## hexagonal CuKS in P6_3/mmc
r2SCAN+rVV10 results
V/N: 21.1 Å³ per atom

## triclinic FeNiF5 in P-1
r2SCAN results
V/N: 11.4 Å³ per atom

## LuY2Rh3Pb3 in Amm2
r2SCAN results
V/N: 21.5 Å³ per atom

## NaAgAl2S4 in I-4
r2SCAN results
V/N: 21.9 Å³ per atom

## ZrTiAsO in P4/nmm
r2SCAN results
V/N: 14.9 Å³ per atom

## TlGdSe2 in R-3m
r2SCAN results
V/N: 29.7 Å³ per atom

## tetragonal V2BeSiO8 in P-4
r2SCAN results
V/N: 17.2 Å³ per atom

## monoclinic CoNi2Se2 in C2
r2SCAN results
V/N: 15.1 Å³ per atom

## orthorhombic VBaO2N in Cmc2_1
PBE results
V/N: 17.3 Å³ per atom

## SiH3F3·H2O in P21
r2SCAN results
V/N: 10.9 Å³ per atom

## trigonal Si2O3Cl2 in P321
optB86b-vdW results
V/N: 22.9 Å³ per atom
measured: Si2O3Cl2 (R-3): volume 20.34 Å³/atom (291 K, diffraction)

## monoclinic Sr2SiSe4 in P2_1/c
HSEsol results
V/N: 27.2 Å³ per atom

## orthorhombic TiGeTe2Se in Pnma
r2SCAN+D4 results
V/N: 27.5 Å³ per atom

## Rb3Ag(CN)2 in P-3m1
r2SCAN results
V/N: 26.4 Å³ per atom

## orthorhombic W2Li2O7 in Imm2
PBE results
V/N: 35.3 Å³ per atom
measured: W2Li2O7 (P-1): volume 12.26 Å³/atom (diffraction)

## orthorhombic InCuTeS in I2_12_12_1
r2SCAN+rVV10 results
V/N: 25.1 Å³ per atom

## rhombohedral RhCo3Fe3As in R-3m
r2SCAN results
V/N: 12.3 Å³ per atom

## orthorhombic VLaO3 in Imma
r2SCAN+U results
V/N: 12.1 Å³ per atom
measured: VLaO3 (Pnma): volume 12.11 Å³/atom (diffraction)

## orthorhombic Mn2ZnO3 in Imm2
r2SCAN results
V/N: 12.5 Å³ per atom

## monoclinic W2LuNaO8 in C2/c
r2SCAN results
V/N: 12.7 Å³ per atom

## trigonal Ag2PS3 in P312
r2SCAN+D4 results
V/N: 21.3 Å³ per atom
measured: Ag2PS3 (P212121): volume 20.21 Å³/atom (diffraction)

## tetragonal Cr4CsO8 in I4/m
r2SCAN+U results
V/N: 11.3 Å³ per atom

## monoclinic GaBiCs2F6 in C2/m
r2SCAN results
V/N: 22.5 Å³ per atom

## CsCoO2 in Fdd2
HSE06 results
V/N: 18.1 Å³ per atom